Computed values

crystal & symmetry & system & theory & result & experimental value \\
\hline
rhombohedral Nb₂PbO₆ & R3, no. 146 & - & DFT (PBE) & average volume per atom 14 A^3/atom & Nb2PbO6 (R3m): volume = 13.62 Å³/atom (diffraction) \\
wurtzite BP & P6₃mc, no. 186 & -1% isotropic strain within the (0001) plane & SCAN & min. optical phonon freq. at Γ (imag. as negative) 248.5 cm-1 & - \\
orthorhombic Al₅Ta₃ & Pmmm, no. 47 & - & SCAN & theoretical bandgap energy 0.0 eV & - \\
monoclinic GeSi₂ & C2/m, no. 12 & uniaxial strain ∥ [100]: +3%, transverse dimensions constant & GFN1-xTB (tight binding) & strain energy 8.226 meV atom⁻¹; uniaxial stress (tension positive) 3.704 GPa & - \\
monoclinic MoWP₂As₂ & Cm, no. 8 & - & DFT (r2SCAN) & heat of formation -0.3 eV atom⁻¹ & - \\
trigonal ReMoSe₃Te & P3m1, no. 156 & at a pressure of 1.5 GPa & rev-vdW-DF2 & volume change -3.712 % & - \\
trigonal ordered In₀.₁₂₅Al₀.₈₇₅N & P3m1, no. 156 & - & MACE-MPA-0+D3(BJ) (machine-learned potential) & average volume per atom 11 A^3/atom & - \\
tetragonal CrRuSr₂O₆ & I4/m, no. 87 & - & PBE+U & heat of formation -2.5 eV atom⁻¹ & - \\
tetragonal NbTiN₂ & P4/mmm, no. 123 & using the HfTiN₂ cell parameters & DFT (PBE) & mean nearest-neighbor separation 2.166 Å; avg. NN distance at the Nb site (6 neighbors) 2.226 Å & - \\
Cu2O & Pn-3m & at 2 GPa & DFT (r2SCAN) & theoretical direct gap Eg,dir 0.805 eV & Cu2O (Pn-3m) at ambient pressure: band gap = 2.0 eV (bulk) \\
I2O5 & P21/c & +3% biaxial strain in the (010) plane & DFT (PBEsol) & hole eff. mass (directional harmonic avg.) 4.128 mₑ; strain energy 4.259 meV atom⁻¹; average in-plane stress (tensile positive) 1.397 GPa & - \\
tetragonal PdPtTa₆ & P4/mmm, no. 123 & - & EAM (force field) & average volume per atom 18 A^3/atom & - \\